{"formula": "BiTi2Sc2Sb", "sg": "Cmmm", "xc": "GGA-PBEsol", "atomic volume [Å³/atom]": 21}
{"formula": "MgTa2O6", "sg": "P42/mnm", "case": "-3% biaxial strain in the (001) plane", "xc": "r²SCAN", "calculated bandgap [eV]": 3.6, "measured": "unstrained MgTa2O6 (P42/mnm): band gap 4.28 eV (absorption edge in optical transmission)"}
{"formula": "BiSb3SeTe5", "case": "free-standing 2D crystal, uniaxial strain of +1% in the sheet plane, transverse to the shortest primitive vector", "xc": "GGA-PBEsol", "effective mass of electrons [m₀]": 0.09}
{"formula": "MoV2Se4Te2", "sg": "P-6m2", "xc": "r2SCAN+rVV10", "magnetization M [μB per atom]": 0.2}
{"formula": "K2CP2", "sg": "C2/m", "xc": "GGA-PBEsol", "formation energy from the elements [eV/atom]": -0.1}
{"formula": "In4SbTe3S", "sg": "Cm", "xc": "HSE", "calculated bandgap [eV]": 0.0}
{"formula": "CaSeF", "sg": "C2/m", "xc": "r²SCAN", "formation energy from the elements [eV/atom]": -2.7}
{"formula": "SiH4", "sg": "I-43m", "case": "-2.4% biaxial strain in the (111) plane", "xc": "r2SCAN+rVV10", "E_strained − E_unstrained [meV per atom]": 1.208, "mean in-plane stress σ∥ (positive = tensile) [GPa]": -0.404}
{"formula": "SrAuSn2", "sg": "Cmcm", "case": "+2% uniaxial strain along [100]", "xc": "SevenNet-0 (machine-learned potential)", "E_strained − E_unstrained [meV per atom]": 0.529, "σ_uniaxial (tensile > 0) [GPa]": 0.297}
{"formula": "CoIrSi4", "sg": "R-3m", "xc": "r²SCAN", "DOS near EF (about ±0.4 eV) [states/eV per atom]": 0.319}
{"formula": "Al8N2AsP3Sb2", "sg": "C2", "xc": "GGA-PBEsol", "directionally averaged hole effective mass (harmonic mean) [m₀]": 0.722, "50th-percentile optical transition energy [eV]": 3.986}
{"formula": "Ga2In2PSb3", "sg": "P-4m2", "case": "in the In2Al2PSb3 lattice", "xc": "PET-OMat-S (machine-learned potential)", "bulk modulus K [GPa]": 44}